DFT results

Within r2SCAN meta-GGA, CoCuAl2 (Fm-3m, No. 225) is found to have an electronic density of states near the Fermi level (within about 0.2 eV) of 0.510 states/eV per atom, a mean magnitude of the group velocity on the Fermi surface of 5.573 10⁵ m/s, a GH of 74.96 GPa, a VRH-averaged elastic modulus E of 195.3 GPa, a C11 of 210.1 GPa and a C12 of 142.8 GPa.
Within DFT (PBEsol), SrRuO3 (I4/mcm) (+1.2% uniaxial strain along [100]) is found to have a cell volume per atom of 12 Å^3/atom. Measurements on unstrained SrRuO3 (Pnma) find a volume of 12.08 Å³/atom (diffraction).
Ga2AlN3 (Immm, No. 71) (+0.5% strain applied along the [001] axis) was studied in DFT (PBEsol), where its cell volume per atom equals 9 Å^3/atom.
Within HSE06@PBE, Li2NbBiO6 (R3, No. 146) is found to have a theoretical minimum direct band gap of 1.458 eV.
Within DFT (PBEsol), In2AlN3 (Immm, No. 71) is found to have a Debye characteristic temperature from elastic data of 594.1 K.
HfOsSi (P-62m, No. 189) (+1.2% strain applied along the [11-20] axis) was studied in PET-OMAD-S (machine-learned potential), where its cell volume per atom equals 15 Å^3/atom.
ScInAl4N6 (Cm) (+3% biaxial strain in the (001) plane, other dimensions held) was studied in DFT (PBE) (remark: doubtful), where its harmonic mean of the directional hole effective masses equals 1.087 m0.
Al2NP (P3m1, No. 156) was studied in DFT (PBE), where its lattice parameter a equals 3.493 Å, its cell length c equals 5.800 Å, its density equals 2.682 g/cm^3, its average nearest-neighbor distance ⟨dNN⟩ equals 2.041 Å, its smallest first-neighbour distance of nitrogen equals 1.914 Å and its longest center-to-vertex distance in the N coordination polyhedron equals 2.074 Å.